Li3GeVO5 (space group C2/m) | r2SCAN+U+rVV10 | largest atomic moment: 1.47 μB | magnetisation: 0.00 T | lead of parallel spins over the best other order: -54 meV per magnetic atom
Cs2KOsO6 (space group P1) | r2SCAN meta-GGA | volume: 24.3 Å³ per atom
rutile germanium oxide | HSE06 hybrid DFT | net moment: 0.00 μB per atom
LiRuF4 (space group Cmmm) | r2SCAN+rVV10 | volume: 11.0 Å³ per atom
La2NiO4 (space group Cmce), element: Ni | PBEsol+U+V (U and V by linear response) | largest moment of an atom by PBEsol+U+V: 1.64 μB
Mn2O3(OH) (space group P2_1) | r2SCAN+U+rVV10 | net moment: 1.00 μB per atom
Rb2Al2Sb2O7 (space group P-3m1) | HSE06 hybrid DFT | calculated least direct gap: 4.79 eV
Ba2HfO4 (space group I4/mmm) | an optimally tuned hybrid (PBE-based) | tuned share of exact exchange at short range: 24.2 % | spread of the Wannier function that it's tuned on: 1.57 Å²
Tl2C6S (space group P-3m1) | r2SCAN+rVV10 | bulk modulus: 65 GPa
AuTeI (space group P2_1/c) | r2SCAN+rVV10 | volume: 33.9 Å³ per atom [experimental value: volume = 32.36 Å³/atom (diffraction)]
Ti4TcB2As (space group I4/mcm) | r2SCAN meta-GGA | volume: 12.9 Å³ per atom
SrCoPH (space group P4/nmm) | r2SCAN meta-GGA | energy of formation: -0.80 eV per atom
Ba3Lu4O9 (space group R32) | r2SCAN meta-GGA | net moment: 0.00 μB per atom
Sr2HfTiO6 (space group I4/m) | r2SCAN meta-GGA | density: 6.47 g/cm³ | energy above competing phases: 13 meV/atom | cohesive energy: 6.71 eV/atom
PaNiSi (space group P-3m1) | r2SCAN meta-GGA | energy of formation: -0.71 eV per atom
RaAlGeH (space group Pmn2_1) | r2SCANh | net moment: 0.00 μB per atom